1. Sc2Cd (space group Cmcm), on the lattice of Sc2Zn: GGA-PBEsol (remark: without LO-TO splitting) highest Γ-point phonon frequency 273 cm^-1
2. Li2SrSiTe4 (space group I-42m, #121), (001) biaxial strain, ε_∥ = +2.4%, ε_⊥ = 0: GGA-PBEsol (remark: without LO-TO splitting) highest Γ-point phonon frequency 342 cm^-1
3. V2TaC2 (space group R-3m, #166): HSE06 hybrid DFT (remark: without LO-TO splitting) highest Γ-point phonon frequency 678 cm^-1
4. Mo2Si (space group I4/mcm, #140): r2SCAN meta-GGA (remark: without LO-TO splitting) highest Γ-point phonon frequency 475 cm^-1
5. PdSrH4 (space group Immm, #71): HSEsol (remark: without LO-TO splitting) highest Γ-point phonon frequency 1989 cm^-1
6. ZnFe3 (space group Pm-3m, #221): optB86b-vdW (remark: without LO-TO splitting) highest Γ-point phonon frequency 296 cm^-1
7. CdHgC4N4S4 (space group I-4, #82), uniaxial strain ∥ [100]: -1.5%: GGA-PBEsol (remark: doubtful: the cell isn't fully relaxed; without LO-TO splitting) highest Γ-point phonon frequency 2163 cm^-1; vs experiment: unstrained CdHgC4N4S4 (I-4): highest zone-centre phonon 2120 cm⁻¹ (FTIR absorption)
8. TaKO3 (space group Pm-3m, #221), uniaxial strain ∥ [001]: -1.2%: GGA-PBEsol (remark: without LO-TO splitting) highest Γ-point phonon frequency 566 cm^-1; vs experiment: unstrained TaKO3 (Pm-3m): highest zone-centre phonon 543 cm⁻¹ (powder, 300 K, infrared reflectivity)